Simulation summary

Ca₃NSb in Pm-3m, cubic, -3% biaxial (111) strain at constant perpendicular cell length by DFT (r2SCAN) => calculated band-gap energy 0.57 eV
rock-salt BaSe in Fm-3m, cubic, under an applied pressure of 4 GPa by MS2 => calculated band-gap energy 2.13 eV [expt.: BaSe (NaCl type, Fm-3m) at ambient pressure: band gap 3.42 eV (single crystal, 2 K, indirect, X conduction band to Γ valence band)]
antifluorite K₂Te by DFT-PBEsol => calculated band-gap energy 2.18 eV
ZnKAs in P-6m2, hexagonal by HSE06@PBE => calculated band-gap energy 1.11 eV
hexagonal diamond Si, +3% biaxial (0001) strain at constant perpendicular cell length by PW91 => calculated band-gap energy 0.50 eV [expt.: unstrained Si (4-layer polytype, P63/mmc): band gap 1.2 eV (optical transmission)]
HgNa₂O₂ in I4/mmm, tetragonal, under an applied pressure of 2.5 GPa by DFT-PBEsol => calculated band-gap energy 1.60 eV
AlB2-type TiB2 in P6/mmm, +1.2% uniaxial strain along [1-100] by DFT-PBE => calculated band-gap energy 0.00 eV [expt.: unstrained TiB2 (P6/mmm): band gap 0 eV (a metal, no gap)]
Na₃K₅S₄ in P-43m, cubic by DFT-PBEsol => calculated band-gap energy 2.29 eV
Al₂PAs in P-4m2, tetragonal, +4.5% (001) biaxial strain by DFT-PBEsol => calculated band-gap energy 0.92 eV
Rh₂CaP₂ in I4/mmm, tetragonal by DFT-PBE => calculated band-gap energy 0.00 eV
La₂O₂Te in I4/mmm, tetragonal, +3% (001) biaxial strain by HSE06@PBE => calculated band-gap energy 2.98 eV
CdHg3S4 in P-43m by DFT (LDA) => calculated band-gap energy 0.00 eV
CdTe, under an applied pressure of 6 GPa by PW91 => calculated band-gap energy 1.05 eV [expt.: CdTe (F-43m) at ambient pressure: band gap 1.45 eV (bulk)]
Pt2Cu in P-3m1, on the lattice of Al2Cu by DFT-PBEsol => calculated band-gap energy 0.00 eV
Heusler SnNi₂Ti, constrained to the ScNi₂Sn lattice by WC => calculated band-gap energy 0.00 eV [expt.: unstrained SnNi2Ti (Heusler, Fm-3m): band gap 0 eV (a metal, no gap)]
anatase-type ZrO₂ by GW (G0W0 from PBE) => calculated band-gap energy 5.65 eV [expt.: ZrO2 (P21/c): band gap 5.5 eV]
ceria (CeO2) in Fm-3m by DFT-PBEsol => calculated band-gap energy 1.96 eV [expt.: band gap 3.19 eV]
ZnLiP in F-43m, cubic, under uniaxial strain of -1.5% in the [001] direction by DFT-PBEsol => calculated band-gap energy 0.99 eV [expt.: unstrained ZnLiP (F-43m): band gap 2.04 eV (direct)]
Mg₂Si in Fm-3m, cubic by GW (G0W0 from PBE) => calculated band-gap energy 0.54 eV [expt.: band gap 0.77 eV (antifluorite, 0 K, indirect)]
rock-salt CaTe in Fm-3m, cubic, -1% (001) biaxial strain by PBE+D3 => calculated band-gap energy 1.44 eV [expt.: unstrained CaTe (Fm-3m): optical gap 4.1 eV]
antifluorite K₂Se by hybrid DFT (HSE06) => calculated band-gap energy 2.99 eV
PbAs₂O₆ in P-31m, trigonal by HSE03 => calculated band-gap energy 3.31 eV
Mg3Sb2 in P-3m1, +2% uniaxial strain along [11-20] by DFT-PBEsol => calculated band-gap energy 0.00 eV [expt.: unstrained Mg3Sb2 (P-3m1): band gap 0.82 eV (0 K)]
Ni₂CaGe₂ in I4/mmm, tetragonal by MS2 => calculated band-gap energy 0.00 eV
MoB in Cmcm, orthorhombic, constrained to the NbB lattice by DFT (r2SCAN) => calculated band-gap energy 0.00 eV [expt.: unstrained MoB (β, Cmcm): band gap 0 eV (metallic, no gap)]
PtCuAg in F-43m, cubic by DFT-PBE => calculated band-gap energy 0.00 eV
L12 Tl₃La by DFT (r2SCAN) => calculated band-gap energy 0.00 eV [expt.: band gap 0 eV (AuCu3 type, a metal, no gap)]
B₃N₂As in I-4m2, tetragonal, +0.8% (001) biaxial strain by GFN1-xTB (tight binding) => calculated band-gap energy 3.33 eV
rock-salt TaC in Fm-3m, cubic, under an applied pressure of 7.5 GPa by DFT (LDA) => calculated band-gap energy 0.00 eV
NaCl-type NaI by GW (G0W0 from PBE) => calculated band-gap energy 5.64 eV [expt.: band gap 5.9 eV (at an uncertain temperature)]
RuSe2 in Pnnm, on the lattice of FeSe2 by PBE0 => calculated band-gap energy 2.00 eV [expt.: unstrained RuSe2 (Pa-3): optical gap 1.0 eV (298 K)]
ZnBeS₂ in P3m1, trigonal, +1.5% (0001) biaxial strain by GW (G0W0 from PBE) => calculated band-gap energy 4.50 eV